Calculated properties

compound & space group & case & functional & remark & result & measured \\
\hline
NiAl$_{2}$ & Immm, No. 71 & - & r²SCAN & - & electronic density of states near the Fermi level (within about 0.2 eV) 0.263 states/eV per atom; mean Fermi speed 7.525 10⁵ m/s & - \\
WCrO$_{6}$ & - & 2D slab & GGA-PBEsol & doubtful & ionization potential 7.82 eV & - \\
VSnS$_{4}$ & - & 2D slab & GGA-PBE & doubtful & spin polarization around the Fermi energy 68.48 %; maximum site-projected spin moment 0.806 μB & - \\
PtCu$_{5}$ & C2/m, No. 12 & - & SevenNet-0 (machine-learned potential) & without LO-TO splitting & maximum zone-center phonon frequency (no LO-TO splitting) 236 cm^-1 & - \\
Ga$_{2}$CS & R3m, No. 160 & uniaxial [0001] strain of -2% & HSE06@PBE & - & theoretical bandgap energy 1.76 eV & - \\
Tl$_{4}$Au$_{6}$S$_{5}$ & P31m, No. 157 & - & GGA-PBEsol & - & cell volume per atom 25.4 Å3/atom & - \\
MoN & I4/mmm, No. 139 & - & optB88-vdW & - & formation energy -0.54 eV/atom & MoN (phase not stated): formation enthalpy -70 kJ/mol \\
In$_{4}$AlGaN$_{3}$P$_{3}$ & P3m1, No. 156 & - & LDA & - & electronic density of states near the Fermi level (within about 0.4 eV) 0.087 states/eV per atom & - \\
HfTi2NiSi4 & Pm & at 15 GPa & GGA-PBEsol & doubtful & longest center-to-vertex distance in the Ti coordination polyhedron 2.792 angstrom & - \\
TiSnS$_{4}$ & Pc, No. 7 & (001)-plane biaxial strain: +2.4% & GGA-PBEsol & - & length of lattice vector a 6.081 angstrom; b 6.457 angstrom; cell parameter along the c axis 6.079 angstrom; density 4.166 g/cm3; mean nearest-neighbour distance 2.445 angstrom; shortest Ti–neighbor distance in the first coordination shell 2.370 angstrom & - \\
NbSi$_{2}$ & P6$_{2}$22, No. 180 & in the unit cell of MoSi$_{2}$ & revPBE & - & theoretical bandgap energy 0.00 eV & unstrained NbSi2 (P6222): band gap 0 eV (a metal, no gap) \\
L12 NiPt$_{3}$ & Pm$\bar{3}$m, No. 221 & (110)-plane biaxial strain: -1.2% & GGA-PBE & - & cell volume per atom 14.4 Å3/atom & - \\
CrMoN$_{2}$ & P$\bar{3}$m1, No. 164 & in the unit cell of NbMoN$_{2}$ & AM05 & - & electronic density of states near the Fermi level (within about 0.2 eV) 0.813 states/eV per atom; maximum site-projected spin moment 0.001 μB & - \\
SnZrSi2O8 & P3m1 & - & GGA-PBEsol & doubtful & m$_{h}$* (harmonic average over directions) 2.214 m_0 & - \\
BaAg$_{2}$S$_{2}$ & P$\bar{3}$m1, No. 164 & (10$\bar{1}$0)-plane biaxial strain: -3% & GGA-PBEsol & - & theoretical bandgap energy 0.81 eV & - \\
ZrSi2O6 & C222 & - & GGA-PBEsol & - & cell volume per atom 17.1 Å3/atom & - \\
Mg2Co3Ni3C2 & P-4m2 & - & GGA-PBEsol & - & electronic density of states near the Fermi level (within about 0.2 eV) 0.619 states/eV per atom; energy difference ΔE with respect to the Pmmm ordered configuration 11.91 meV/atom & - \\
TiV$_{2}$ & Fd$\bar{3}$m, No. 227 & uniaxial [111] strain of +1.5% & r²SCAN & - & cell volume per atom 14.8 Å3/atom & - \\
bcc Ag & - & - & GFN1-xTB (tight binding) & - & cell volume per atom 19.1 Å3/atom & Ag (Fm-3m): volume 17.05 Å³/atom (293 K, diffraction) \\
HfSnS$_{3}$Se & P3m1, No. 156 & - & LDA & - & cell volume per atom 21.8 Å3/atom & - \\
TaN & P6$_{3}$/mmc, No. 194 & - & GGA-PBE & - & cell volume per atom 10.8 Å3/atom & volume 9.89 Å³/atom (diffraction) \\
NbN & Fm-3m & - & r²SCAN & - & cell volume per atom 10.7 Å3/atom & volume 10.47 Å³/atom (diffraction) \\
CsAlSTe & Pmm2, No. 25 & - & MACE-MPA-0 (machine-learned potential) & - & formation energy -0.83 eV/atom & - \\
HfSi$_{5}$C$_{6}$ & P3m1, No. 156 & - & GGA-PBE & - & electron effective mass m* 0.94 m_0 & - \\
NbMoAs$_{4}$ & Cm, No. 8 & uniaxial [010] strain of -1.2% & GGA-PBEsol & - & cell volume per atom 17.4 Å3/atom & - \\
ordered Sn$_{0.125}$Si$_{0.875}$ & Amm2, No. 38 & - & LDA & - & formation energy 0.07 eV/atom & - \\
NbAlCr$_{2}$Se$_{6}$ & R3, rhombohedral & - & MACE-MPA-0 (machine-learned potential) & - & formation energy -0.63 eV/atom & - \\
C15 NbCr$_{2}$ & Fd$\bar{3}$m, No. 227 & - & GGA-PBE & - & theoretical bandgap energy 0.00 eV & - \\
ordered Si$_{0.5}$Ge$_{0.5}$ & P3m1, No. 156 & at 3 GPa & Tersoff (force field) & - & cell volume per atom 20.6 Å3/atom & - \\
Pb3Sn2TiO9 & Pm & - & GGA-PBEsol & - & formation energy -1.79 eV/atom & - \\
ordered Ge$_{0.5}$Si$_{0.5}$O$_{2}$ & I$\bar{4}$m2, No. 119 & in the unit cell of SnSiO$_{4}$ & GW (G0W0 from PBE) & - & theoretical bandgap energy 3.71 eV & - \\
OsFe5Pt2 & Cmmm & - & GGA-PBEsol & doubtful: it includes the strain energy of another functional's geometry & formation energy 0.02 eV/atom & - \\